PBE+U gives F₆GaMnRb in Imma a V/N of 16.6 A^3/atom.

PET-OMAD-S (machine-learned potential) gives LaPt₄Si₄Y in Cmmm (+1% uniaxial strain along [100]) a V/N of 17.9 A^3/atom.

GFN1-xTB (tight binding) predicts that PbSi3C2Ge2 in P3m1 (at 4 GPa) (remark: doubtful: the k-mesh, or the interpolation on it, may be too coarse) has a density of states N(E) averaged over approximately EF ± 0.2 eV of 0.203 states/eV per atom.

PET-OMat-S (machine-learned potential) gives B₃GaN₃Sb in R3m a C44 of 12.11 GPa and a Poisson's ratio (Hill) of 0.291.

PBE gives GeNi₃PtSi₃ in Pm (-3% uniaxial strain along [100]) a density of states N(E) averaged over approximately EF ± 0.2 eV of 0.321 states/eV per atom.

PET-OMAD-S (machine-learned potential) gives Heusler Cu₂InLu in Fm3̄m a V/N of 16.9 A^3/atom. Measurements on it find a volume of 17.24 Å³/atom (diffraction).

MACE-MPA-0 (machine-learned potential) gives cassiterite (tin dioxide) a V/N of 12.5 A^3/atom. Experimentally, SnO2 (P42/mnm) has a volume of 11.92 Å³/atom (diffraction).

HSE06 gives chromium tantalate in Cmmm (-1% biaxial strain in the (001) plane) a net magnetization of 0.50 μ_B/atom.

PBE+U predicts that CoFO₄S in C2/c has a cell parameter a of 6.859 Å, a lattice constant b of 7.857 Å, a c of 7.266 Å and a β (conventional cell) of 117.1 degrees.

PBE predicts that HZO in P4̄m2 (at 3 GPa) has a V/N of 11.2 A^3/atom.

SevenNet-0 (machine-learned potential) gives Co₅Ir in C2/m an arithmetic mean of the Voigt and Reuss shear moduli of 61.45 GPa, an E_Hill of 167.8 GPa, a Poisson's ratio (Hill) of 0.366, a polycrystalline longitudinal sound velocity of 4.966 km/s, an aggregate shear-wave velocity VS of 2.286 km/s and a Debye characteristic temperature from elastic data of 340.1 K.

PBE+U gives SrMn3Pt4O12 in Im-3 a largest local spin magnetic moment μ_spin of 4.410 μB.

PBEsol predicts that MoN₂Ta in P3m1 (+1% uniaxial strain along [0001]) has a V/N of 10.3 A^3/atom.

PBEsol predicts that GeNiPt in P6₃/mmc has a heat of formation of -0.31 eV per atom.

PET-OMat-S+D3(BJ) (machine-learned potential) predicts that NaCl-type barium selenide (at 1 GPa) has a V/N of 35.2 A^3/atom. In experiments on BaSe (Fm-3m) at ambient pressure, the volume is 35.94 Å³/atom (diffraction).

r²SCAN predicts that cubic perovskite CaSnO3 in Pm-3m (remark: doubtful) has a directionally averaged hole effective mass (harmonic mean) of 1.034 m0.